crystal  space group  method  shear modulus [GPa]  Young's modulus E [GPa]  Poisson's ratio  volumetric mass density [g/cm3]  incompressibility K [GPa]  Ranganathan–Ostoja-Starzewski anisotropy index  measured
La5YGa6  Cmmm  r2SCAN  31.0  79.0  0.27  6.37  58.0  1.2  -
orthorhombic triiron boride  Pnma  r2SCAN  107  275  0.29  7.45  213  0.32  Fe3B (tetragonal, I-4): density 7.3 g/cm³ (theoretical density); Fe3B (amorphous): Young's modulus 175.5 GPa (293 K), Poisson's ratio 0.32 (293 K)
Zr2Ni3Pt3  Pmmm  r2SCAN  95.5  249  0.30  13.3  213  0.19  -
Mo3Co3C  Fd-3m  r2SCAN  102  269  0.32  9.38  246  0.14  -
Sc3MgFe2  P4/mmm  r2SCAN  41.2  102  0.24  3.89  64.4  0.18  -
Y3C  Immm  r²SCAN+rVV10  38.6  95.0  0.23  4.49  57.7  1.2  -
CrH2 (chromium dihydride)  I4/mmm  r2SCAN  62.5  155  0.24  4.45  99.9  0.13  -
Rh2FeSn  I4/mmm  r2SCAN  84.2  222  0.32  10.6  200  0.33  -
La2PtGa2  C2/m  r2SCAN  19.8  53.9  0.36  8.10  61.0  1.2  -
K3Cu3As2  R-3m  r2SCAN  13.0  33.6  0.30  3.89  27.2  3.0  -
LaRhPdSnSb  P4/nmm  r2SCAN  38.5  103  0.34  8.83  108  0.49  -
YMg5Ni  Cmcm  r2SCAN  20.4  54.0  0.32  2.99  49.5  6.3  -
Zr5Co4  C2/m  r2SCAN  22.8  64.5  0.42  7.48  128  1.6  -
HfZr2N3  P-3m1  r2SCAN  159  397  0.25  9.36  268  0.43  -
TiNbZnIn  Pmmm  r2SCAN  62.3  161  0.29  7.71  129  1.8  -
ErNi2P2  I4/mmm  r2SCAN  92.1  233  0.26  8.43  163  0.32  -
La3FeZn  C2/m  r2SCAN  11.8  31.4  0.34  6.30  31.2  0.56  -
ZnIn2CrO6  P1  r²SCAN+U  62.0  164  0.32  6.54  142  0.87  -
Gd4Mo4O11  Pbam  r²SCAN+U  58.6  153  0.31  7.65  132  0.43  -
farringtonite trimagnesium phosphate  -  r2SCAN  45.7  116  0.26  2.76  76.9  0.47  density 2.76 g/cm³ (farringtonite, calculated from X-ray cell), bulk modulus 81.6 GPa (chopinite (Mg-sarcopside), Mg3(PO4)2-II, powder, 300 K, synchrotron energy-dispersive XRD)
SrTiSi2O7  Cmcm  r2SCAN  50.4  130  0.29  3.68  98.3  2.9  -
RbLiZnO2  I-4m2  r2SCAN  26.5  68.7  0.30  4.51  55.3  4.1  -
KCN (potassium cyanide)  R3m  r2SCAN  7.0  18.9  0.35  1.87  19.4  2.1  KCN (cubic, Fm-3m): density 1.52 g/cm³ (298 K), bulk modulus 14.3 GPa (single crystal, 298 K, derived from single-crystal elastic constants)
Mg2IrSn  P63/mmc  r2SCAN  49.0  127  0.30  7.79  98.8  0.35  -
Mg5Pd4Zn4  I4/m  r2SCAN  22.9  63.1  0.38  6.19  85.6  2.6  -
LaTa2O6  C2/m  r2SCAN  64.7  168  0.30  7.74  131  2.4  -
Sr3Rh4Zn4  I-43m  r2SCAN  36.9  96.2  0.30  6.71  81.5  0.03  -
InSnO2  R-3m  r2SCAN  47.3  125  0.33  6.98  120  1.1  -
Mg2SnN  P63/mmc  r2SCAN  27.7  73.8  0.33  4.46  70.3  6.8  -
AgCuGe2Te4  Fmm2  r²SCAN+rVV10  15.8  41.7  0.32  6.03  31.7  2.5  -
SrMgZnAl2  Imm2  r2SCAN  37.5  90.3  0.20  3.38  50.9  0.12  -
Sr2GaSnS5  Cmc21  r2SCAN  20.4  53.4  0.31  4.06  46.9  1.6  -